DFT results

Task: estimate the r²SCAN+U result for MnFe2O4 (Imma).
Answer: energy of formation -1.80 eV per atom
Experiment gives MnFe2O4 (spinel, Fd-3m) a formation enthalpy of -1.814 eV/atom (298 K, galvanic cell EMF).

Q: What does r2SCAN give for ThAsSe (P4/nmm, tetragonal)?
A: The energy of formation is -1.64 eV per atom.

Q: What does r2SCAN give for La2SnTe (R-3m)?
A: The energy of formation is -1.42 eV per atom.

Q: What does r2SCAN give for InCr4Se8 (F-43m)?
A: The energy of formation is -0.78 eV per atom.

Task: estimate the HSE06 result for SrLa2O4 (Pnma, orthorhombic).
Answer: energy of formation -3.25 eV per atom

Task: estimate the r2SCAN result for Ba5Pa3O12 (P21/c).
Answer: energy of formation -3.49 eV per atom

Q: What does r2SCAN give for Li4Ca2MgGe2N6 (C2/m, monoclinic)?
A: The energy of formation is -0.79 eV per atom.

Q: What does r2SCAN give for Ho2NiSi (P2_1/m, monoclinic)?
A: The energy of formation is -0.69 eV per atom.

Task: estimate the r²SCAN+rVV10 result for Hg3BeSe4 (I-42m, tetragonal).
Answer: energy of formation -0.39 eV per atom

Task: estimate the HSE06 result for monoclinic Cu2SiS3 (Cc).
Answer: energy of formation -0.58 eV per atom

Q: What does r2SCAN give for beta-manganese dioxide (P4_2/mnm, tetragonal)?
A: The energy of formation is -2.01 eV per atom.
In the lab, it shows a formation enthalpy of -520 kJ/mol (298 K, Kubaschewski thermochemical tables).

Task: estimate the r2SCAN result for HfTi5N5 (C2/m, monoclinic).
Answer: energy of formation -1.81 eV per atom

Task: estimate the r²SCAN+rVV10 result for Mg2Ga2SeS4 (P-3m1, trigonal).
Answer: energy of formation -1.16 eV per atom

Q: What does r²SCAN+rVV10 give for Ag2SiTe2S (Cmc2_1, orthorhombic)?
A: The energy of formation is -0.15 eV per atom.

Q: What does r2SCAN give for Ca2MgAl2Si3O12 (P-1)?
A: The energy of formation is -3.25 eV per atom.

Task: estimate the HSE06 result for Mg14HgCdO16 (P4/mmm, tetragonal).
Answer: energy of formation -2.44 eV per atom